RuNiCu3 (I4mm), -2.4% equibiaxial strain in (110)
functional: r²SCAN
volume: 11.6 Å³/atom

MoAl2 (I4_1/amd), under 4 GPa pressure
functional: MACE-MPA-0 (machine-learned potential)
volume: 14.7 Å³/atom

Sc3NSe3 (P-62m)
functional: PBEsol
volume: 19.4 Å³/atom

AgCuO (Cmme), under 10 GPa pressure
functional: PBE+D3
volume: 12.8 Å³/atom

NbMo2S3Se3 (P3m1), +0.75% equibiaxial strain in (0001)
functional: PBE+D3(BJ)
volume: 18.8 Å³/atom

In3BP2As2 (Pmm2)
functional: GFN1-xTB (tight binding)
volume: 22.7 Å³/atom

wurtzite InN (P63mc)
functional: revPBE+D3(BJ)
volume: 15.9 Å³/atom
experiment: volume = 15.39 Å³/atom (diffraction)

ZrSi2O6 (C222)
functional: PBEsol
volume: 17.2 Å³/atom

TiZrO4 (R-3m)
functional: MACE-MPA-0+D3(BJ) (machine-learned potential)
volume: 10.2 Å³/atom

GaAlP2 (P-4m2)
functional: MACE-MPA-0 (machine-learned potential)
volume: 20.8 Å³/atom

HfZrNb2Si4 (Pmmm), under 6 GPa pressure
functional: PET-OMat-S (machine-learned potential)
volume: 16.3 Å³/atom

Ge2SSe (Pmn2_1), under 3 GPa pressure
functional: optB88-vdW
volume: 21.9 Å³/atom